DFT results

According to r2SCAN, a (100)-oriented surface of Cd5S2Se2Te (Imm2) (8.6 Å film) has a computed E_g of 1.96 eV.

When bulk MgTi2O5 (Cmcm) is measured, the band gap is 3.6 eV (298 K). At the PBE level, a (001)-oriented surface of pseudobrookite-type magnesium dititanate (5.1 Å film) shows a computed E_g of 2.72 eV.

At the HSE06 level, InGa5Al2P6Sb2 (Fmm2) shows a computed E_g of 1.41 eV.

When ZnTe (P63mc) is measured, the band gap is 2.3 eV (nanostructure, micro-photoluminescence of single nanowires at room temperature). At the GLLB-SC level, a (10-10)-oriented surface of wurtzite zinc telluride (15.1 Å film) shows a computed E_g of 2.41 eV.